r²SCAN+rVV10 run on Cd5MgSe4Te2 in P3m1 finished: volume = 30.0 Å³ per atom
HISS run on Nb3W in Pm-3n finished: volume = 17.6 Å³ per atom
AM05 run on RhNiCuIn in F-43m finished: volume = 13.7 Å³ per atom
HSE06 run on CuAgIn in Cc finished: volume = 17.6 Å³ per atom
HSE12s run on ScHf3O2S2 in P3m1 finished: volume = 14.0 Å³ per atom
PET-OMat-S (machine-learned potential) run on NbRu2 in Immm finished: volume = 15.4 Å³ per atom
PBEsol+U run on ZnLiVO4 in Cmcm, under 5 GPa finished: volume = 10.4 Å³ per atom
PET-OMAD-S (machine-learned potential) run on SrAgAs in P63/mmc finished: volume = 24.1 Å³ per atom [lab value: volume 24.55 Å³/atom (diffraction)]